According to r2SCAN meta-GGA, Hf₅Ge₃ (P6₃/mcm) ((0001) plane strained biaxially by -0.5%) has a V/N of 18.7 Å³ per atom.
At the DFT (PBEsol) level, Cu5Fe (Cmmm) shows a V/N of 11.4 Å³ per atom.
According to r²SCAN+D4, C₁₄H₁₂O₈S₄ (P-1) (-0.5% axial strain in the [001] direction) has a calculated smallest direct gap of 0.943 eV.
According to DFT-LDA, Heusler Co₂FeSi (+3.6% [001]/[110] shear strain) has a Fermi velocity averaged over the Fermi surface of 1.938 10⁵ m/s, a spin polarisation of the electronic states near the Fermi level of -71.14 % and a maximum local spin moment of 2.679 μB. When unstrained Co2FeSi (L2_1 full Heusler, Fm-3m) is measured, the ordered moment is 2.6 μB (for Fe, 300 K, XMCD at L2).
According to PET-MAD-S 1.6 (machine-learned potential), BeZnSi₂P₄ (Fmm2) has a total energy with respect to the I-4-ordered phase of 17.29 meV per atom.
According to r2SCAN meta-GGA, BaPdAs (P-6m2) has a lattice parameter along the a axis of 4.356 angstrom, a unit cell dimension c of 4.787 angstrom, a mass density of 6.727 g/cm^3 and a ⟨d_NN⟩ of 2.834 angstrom.
According to DFT-LDA, FeIr₃ (Pm-3m) (cell parameters taken from UIr₃) has a N(E) within ~0.2 eV of E_F of 1.280 states/eV per atom, a Fermi velocity averaged over the Fermi surface of 2.856 10⁵ m/s, a spin polarisation of the electronic states near the Fermi level of 30.51 %, an arithmetic mean of the Voigt and Reuss shear moduli of 96.23 GPa, a Young's modulus (Voigt–Reuss–Hill average) of 229.5 GPa and a C11 of 228.8 GPa.
At the revTPSS level, gupeiite (triiron silicide) shows a V/N of 10.6 Å³ per atom. As measured, it has a volume of 11.24 Å³/atom (diffraction).